Task: estimate the HSE06 result for Ag3PSe4 (Pmn2_1).
Answer: calculated least direct gap 1.54 eV

As measured, Ho2S3 (monoclinic, P21/m) has a band gap of 2.58 eV.
Q: What does HSE06 give for holmium(III) sulfide (Immm) (remark: 4f levels left out)?
A: The calculated least direct gap is 2.79 eV.

Task: estimate the HSE06 result for ThCr2Si2-type BaZn2P2.
Answer: calculated least direct gap 0.98 eV, density 5.11 g/cm³ and energy above competing phases 23 meV/atom

Task: estimate the r2SCAN result for Mg3Nb6O11 (P-3m1).
Answer: calculated least direct gap 1.00 eV

Q: What does HSE06 give for Na3BF6 (Fm-3m)?
A: The calculated least direct gap is 8.81 eV.

Task: estimate the HSE06 result for Rh2UO6 (P-31m).
Answer: calculated least direct gap 2.52 eV

Q: What does HSE06 give for ThHfN2Te (I4mm)?
A: The calculated least direct gap is 2.31 eV, the density is 9.65 g/cm³ and the energy above competing phases is 94 meV/atom.

When ZnTiO3 (R-3) is measured, the band gap is 3.1 eV and the density is 5.12 g/cm³ (298 K).
Q: What does r2SCANh give for LiNbO3-type zinc metatitanate (R3c)?
A: The calculated least direct gap is 4.30 eV and the density is 5.26 g/cm³.

Task: estimate the HSE06 result for IrAsSe (P2_13).
Answer: calculated least direct gap 2.53 eV

Task: estimate the HSE06 result for Ba3Ta2S8 (P2/m).
Answer: calculated least direct gap 1.56 eV

Q: What does HSE06 give for ZnGeP2O7 (P3)?
A: The calculated least direct gap is 6.18 eV.

Q: What does r2SCAN give for Li3SnSb3Te7 (R3)?
A: The calculated least direct gap is 0.80 eV.

Task: estimate the r2SCAN result for KSc2AsS2 (P-3m1).
Answer: calculated least direct gap 1.53 eV

Task: estimate the HSE06 result for CuAlSi2As4 (I-42m).
Answer: calculated least direct gap 0.90 eV

Task: estimate the r2SCAN result for γ-Ag10Te4Br3.
Answer: calculated least direct gap 1.11 eV

Task: estimate the r2SCAN+rVV10 result for Ca3Al2As4 (Pnnm).
Answer: calculated least direct gap 1.14 eV

Q: What does HSE06 give for K3BaSbTe (Pmmn)?
A: The calculated least direct gap is 1.22 eV.

Task: estimate the r2SCAN result for LiTaSiO5 (Cc).
Answer: calculated least direct gap 4.48 eV

Measurements on Nb2O5 (orthorhombic, Pbam) find a band gap of 3.5 eV.
Task: estimate the HSE06 result for N-niobium pentoxide.
Answer: calculated least direct gap 3.48 eV

Q: What does HSE06 give for ordered Hf0.5Zr0.5Se0.5S2.5 (Pm)?
A: The calculated least direct gap is 1.72 eV.

Experimentally, UO3 (P21) has a band gap of 2.17 eV (experimental value quoted from Idriss).
Task: estimate the HSE06 result for delta-uranium trioxide.
Answer: calculated least direct gap 3.59 eV

Task: estimate the r2SCAN result for HgSn(BO3)2 (R-3).
Answer: calculated least direct gap 2.69 eV

Q: What does r2SCAN give for NbRuSb half-Heusler?
A: The calculated least direct gap is 1.77 eV.

Experiment gives WO3 (P21/c) a smallest direct gap of 3.5 eV (direct optical gap, photoelectrochemical).
Task: estimate the HSE06 result for tungsten trioxide (Pm-3m).
Answer: calculated least direct gap 2.81 eV

Q: What does HSE06 give for LiPb2InSe4 (C2/m)?
A: The calculated least direct gap is 1.33 eV.

Task: estimate the HSE06 result for TlAgI2 (I4/mcm).
Answer: calculated least direct gap 2.02 eV

Task: estimate the HSE06 result for potassium sodium hexafluorosilicate (R3).
Answer: calculated least direct gap 9.53 eV

Task: estimate the HSE06 result for HfSeIBr (Pnma).
Answer: calculated least direct gap 2.24 eV

In the lab, SrWO4 (scheelite, I41/a) shows a density of 6.354 g/cm³.
Q: What does HSE06 give for strontium tungstate (P4/nbm)?
A: The calculated least direct gap is 5.46 eV and the density is 6.30 g/cm³.

Task: estimate the HSE06 result for MoONCl (P2_1/m).
Answer: calculated least direct gap 2.24 eV

Task: estimate the r2SCAN result for CsVTeO6 (C2).
Answer: calculated least direct gap 1.56 eV

Task: estimate the HSE06 result for LiBH3 (C2/c).
Answer: calculated least direct gap 6.24 eV